Calculated properties

With HSE06, we obtain for S1 Se2 Sr3 [P3̄m1] (-0.5% [11̄00] uniaxial strain) a mean lateral strain ε_lat of 0.128 %.
With PET-OMat-S (machine-learned potential), we obtain for Ga2 In1 Lu1 N4 [P3m1] a min. optical phonon freq. at Γ (imag. as negative) of 53.78 cm^-1, a directionally averaged lattice thermal conductivity κL at room temperature of 30.63 W/m·K, a κ_lat ⊥ c at room temperature of 38.31 W/m·K, a c-axis component of the lattice thermal conductivity tensor at room temperature of 15.29 W/m·K and an isotropic average of the lattice thermal conductivity tensor at room temperature in the absence of isotopic disorder of 31.34 W/m·K.
With PET-OMAD-S (machine-learned potential), we obtain for Cu2 Ta1 [Immm] a VRH shear modulus G of 49.84 GPa, a modulus of elasticity (Hill average) of 135.9 GPa, a Poisson's ratio (Hill) of 0.364, a vL (polycrystal) of 4.286 km/s, a polycrystalline transverse sound velocity of 1.984 km/s and a θD from the mean sound velocity of 279.7 K.
When Li6 O6 Te1 (R-3) is measured, the volume is 9.69 Å³/atom (diffraction). With MACE-MPA-0 (machine-learned potential), we obtain for Li6 O6 Te1 [R3̄] a V/N of 9.2 Å³ per atom.
With B3LYP, we obtain for stannite-type CuMn₂InSe₄ a theoretical energy gap of 2.08 eV.
Calculations on MgLa2GeO6 [R-3] with PBEsol yield a min. optical phonon freq. at Γ (imag. as negative) of 23.31 cm^-1.
Calculations on Ni5 Sb1 [Cmmm] with HISS yield an electronic DOS in a window of about ±0.4 eV centered on the Fermi energy of 0.569 states/eV per atom.
With rVV10, we obtain for ordered Ga₀.₈₇₅Al₀.₁₂₅S [P3m1] a formation enthalpy of -0.79 eV atom⁻¹.